hexagonal NbNiSi (space group P-62m) / MACE-MPA-0 (machine-learned potential) / elastic stiffness constant C44 149.7 GPa / Poisson's ratio (Hill) 0.305 / isotropic aggregate V_P 6.781 km s⁻¹ / polycrystalline transverse sound velocity 3.593 km s⁻¹ / θ_D from elastic constants 500.3 K
orthorhombic ordered Cs0.4K0.6Cl0.2I0.8 (space group Immm) / PBEsol / relative permittivity ε_r (electronic contribution, averaged over directions) 2.828 / direction-averaged n(0) 1.682
tetragonal HfCo2Cu (space group P4/mmm), at the lattice parameters of HfRh2Cu / PBEsol / wavenumber of the lowest-lying optical phonon at the Brillouin zone centre (negative if imaginary) 109.0 cm^-1
Ga4AlAs3N2 (space group C2) / PBEsol / wavenumber of the lowest-lying optical phonon at the Brillouin zone centre (negative if imaginary) 99.93 cm^-1
hexagonal CsPbSb (space group P6_3mc) / LDA / wavenumber of the lowest-lying optical phonon at the Brillouin zone centre (negative if imaginary) 29.15 cm^-1
orthorhombic ordered ScSBr0.5I0.5 (space group Pmm2) / r2SCAN+D3(BJ) / cell volume per atom 27 Å³/atom
Ga2AlP2As (space group Imm2), +3% biaxial strain in the (010) plane, other dimensions held / GFN1-xTB (tight binding) / E(ε) − E(0) 18.47 meV/atom / average in-plane normal stress (+ tensile, − compressive) 4.120 GPa
tetragonal LaHf2NbO8 (space group I-4) / MACE-MPA-0 (machine-learned potential) / wavenumber of the lowest-lying optical phonon at the Brillouin zone centre (negative if imaginary) 71.00 cm^-1
WSnSSe3 (space group Pmn21) / r2SCAN+rVV10 (remark: without LO-TO splitting) / top zone-centre optical mode 350 cm^-1
hexagonal PdGa5 (space group P-62m) / r2SCAN / calculated E_g 0.0 eV [expt.: PdGa5 (I4/mcm): band gap = 0 eV (a metal, no gap)]
tetragonal MgTaN2 (space group I4_1/amd) / MN15-L / density of electronic states g(E) within roughly 0.2 eV on either side of the Fermi level 0.197 states/eV per atom
cubic Nb6RuAu (space group Pm-3) / PBEsol / cell volume per atom 17 Å³/atom
cubic RhNi3Al4 (space group Im-3m) / HSE06 / compression modulus 179 GPa
tetragonal AuTaF6 (space group P4_2/mcm) / GW (G₀W₀@HSE06) / calculated E_g (direct) 5.516 eV
hexagonal ordered Ta0.5Nb0.5N (space group P-6) / PBEsol / calculated E_g 0.0 eV
orthorhombic HfTaPt4 (space group Pmmm) / HSE06 / E_f -1.1 eV/atom